Bi2OS2 (P4/nmm): calculated and measured properties

### Lattice constant c
| source | value | notes |
|---|---|---|
| experiment | 13.802 Å | tetragonal layered, CeOBiS2 type, 300 K, synchrotron powder XRD |
| r2SCAN+D3(BJ) | 13.9 Å | calculated |
| HSE06+D3 | 13.97 Å | calculated |
| PBE+D3(BJ) | 13.84 Å | calculated |
| rVV10 | 14.15 Å | calculated |

### Lattice constant a
| source | value | notes |
|---|---|---|
| experiment | 3.961 Å | tetragonal layered, CeOBiS2 type, 300 K, synchrotron powder XRD |
| experiment | 3.961 Å | powder XRD |
| r2SCAN+D3(BJ) | 3.946 Å | calculated |
| PBE+D3(BJ) | 3.948 Å | calculated |
| HSE06+D3 | 3.927 Å | calculated |
| rVV10 | 4.009 Å | calculated |

### Band gap
| source | value | notes |
|---|---|---|
| experiment | 0.99 eV | optical gap, from a Tauc plot that assumes a direct transition, at an unstated temperature, by diffuse reflectance, on a powder |
| DFT-PBE | 0.87 eV | calculated |
| mBJ | 1.29 eV | calculated |
| DFT (LDA) | 0.81 eV | calculated |
| GW (G0W0 from r2SCAN) | 1.37 eV | calculated |
| EV93 | 1.15 eV | calculated |
| DFT-r2SCAN | 1.12 eV | calculated |
| rSCAN | 1.10 eV | calculated |
| PBEsol+D3 | 0.79 eV | calculated |
| MS2 | 0.97 eV | calculated |
| HSE06+D3(BJ) | 1.26 eV | calculated |
| LAK | 1.40 eV | calculated |
| mBEEF | 1.06 eV | calculated |
| TASK | 1.61 eV | calculated |
| HSE12 | 1.62 eV | calculated |